Simulation summary

crystal & symmetry & system & theory & computed band gap [eV] & lab value \\
\hline
Hf$_{4}$Al$_{2}$CF & P$\bar{3}$m1 & fixed Hf$_{4}$Al$_{2}$CN cell & DFT-LDA & 0.0 & - \\
full-Heusler FeCo$_{2}$Ga & - & - & HSE06 hybrid DFT & 0.0 & band gap = 0 eV (metallic, no gap) \\